First-principles data

AlBiSbInO6 (R3), at 2 GPa
functional: PBEsol
remark: without LO-TO splitting
maximum zone-center phonon frequency (no LO-TO splitting): 682 1/cm

Y6WO12 (R-3), -1.2% uniaxial strain along [0001]
functional: HSE06
average lateral strain: 0.328 %

ZnSiN2 (R3m), -1.5% biaxial strain in the (10-10) plane
functional: ωB97X
computed minimum direct band gap: 7.319 eV

Rh2Ni2Mg3In (Fmmm)
functional: MS-PBEl
computed electronic band gap: 0.00 eV

Ag3BiSe4 (P-43m)
functional: OFR2
formation enthalpy: -0.07 eV/atom

Nb3B4 (Immm)
functional: r²SCAN
density of states N(E) averaged over approximately E_F ± 0.2 eV: 0.284 states/eV per atom

Co2GaGe (Fm-3m), +1.5% biaxial strain in the (001) plane
functional: HSE06
remark: without LO-TO splitting
maximum zone-center phonon frequency (no LO-TO splitting): 214 1/cm

Cs2MgSnCl6 (Fm-3m)
functional: DD-RSH-CAM
computed minimum direct band gap: 5.422 eV

ZrRhCuSi2 (I-4m2)
functional: r²SCAN
formation enthalpy: -0.79 eV/atom

Li3CeBi2 (P-3m1), -0.75% biaxial strain in the (10-10) plane
functional: PBEsol
volume per atom: 22.8 Å³ per atom
measured: unstrained Li3CeBi2 (P-3m1): volume = 23.63 Å³/atom (200 K, diffraction)

α-TiPt, +3% uniaxial strain along [001]
functional: HSE06
lowest optical phonon frequency at Γ (imaginary shown as negative): 69.44 1/cm

Hf3TaC (Pm-3m)
functional: MACE-MPA-0 (machine-learned potential)
Hill shear modulus: 49.34 GPa
Young's modulus E in the Hill approximation: 133.6 GPa
C11: 229.0 GPa
C12: 114.1 GPa
C44: 44.57 GPa
VRH Poisson's ratio: 0.354

Ca3AuN (Pm-3m)
functional: PET-MAD-S 1.6 (machine-learned potential)
volume per atom: 22.2 Å³ per atom
measured: volume = 22.42 Å³/atom (diffraction)

GaVO4 (Fd-3m)
functional: r²SCAN
remark: without LO-TO splitting
maximum zone-center phonon frequency (no LO-TO splitting): 990 1/cm

ScAlWO6 (P312)
functional: PET-OMAD-S+D3(BJ) (machine-learned potential)
lowest optical phonon frequency at Γ (imaginary shown as negative): 114.1 1/cm
isotropic average of the lattice thermal conductivity tensor at 300 K: 7.500 W/(m·K)
κ_ph(300 K) perpendicular to the c axis: 7.766 W/(m·K)
c-axis phonon thermal conductivity κ_ph at T = 300 K: 6.967 W/(m·K)
Tr(κ_L)/3 at 300 K with zero isotopic mass variance: 7.532 W/(m·K)

Nb7Mo (P4/mmm)
functional: optB88-vdW
volume per atom: 17.7 Å³ per atom